Computed values

Within HSE, CuORb (space group I4/mmm, No. 139) is found to have a calculated band gap of 2.8 eV.

Mg2NiO8Ta2 (space group C2/c, No. 15) was studied in r2SCAN+U, where its calculated band gap equals 3.8 eV.

Within r²SCAN, FeNbTe3 (space group P21/m) (no spin) is found to have a calculated band gap of 0.0 eV.

C2Ca (space group I4/mmm, No. 139) was studied in r²SCAN, where its calculated band gap equals 1.7 eV.

Within r²SCAN, Cu5Mn3 (space group Cmmm, No. 65) is found to have a calculated band gap of 0.0 eV.

Within HSE, Cl2HLa (space group P63/mmc, No. 194) is found to have a calculated band gap of 5.7 eV.

Within r2SCAN+rVV10, CoPSe (space group Pbca, No. 61) is found to have a calculated band gap of 0.8 eV.

CF3ORb (space group P21/c, No. 14) was studied in HSE06+D3, where its calculated band gap equals 8.2 eV.

Experimentally, S2Sb2Se (alloy, Pnma) has a band gap of 1.42 eV (film, optical transmission). S2Sb2Se (space group R-3m, No. 166) was studied in HSE06+D3, where its calculated band gap equals 0.7 eV.

As2S4Sr (space group P1, No. 1) was studied in HSE, where its calculated band gap equals 2.1 eV.

Ca2P2Se6 (space group R-3, No. 148) was studied in r2SCAN+rVV10, where its calculated band gap equals 2.6 eV.

Cd5S4Se (space group Cmc21, No. 36) was studied in HSE, where its calculated band gap equals 2.0 eV.

Within G0W0 with spin-orbit coupling, Ge2HN3 (space group Cmc21, No. 36) is found to have a calculated band gap of 5.0 eV.

Experiment gives LaWN3 (R3c) a band gap of 1.2 eV (powder). Within HSE06+D3, LaWN3 (space group R3c) is found to have a calculated band gap of 1.9 eV.

When AgIn5Se8 (P-42m) is measured, the band gap is 1.1 eV (polycrystal, UV-vis absorption edge). AgIn5Se8 (space group P-42m, No. 111) was studied in HSE, where its calculated band gap equals 1.2 eV.

BaGa(BO3)F2 (space group P63/m) (start: r²SCAN) was studied in GW (G0W0 from r2SCAN), where its calculated band gap equals 8.6 eV.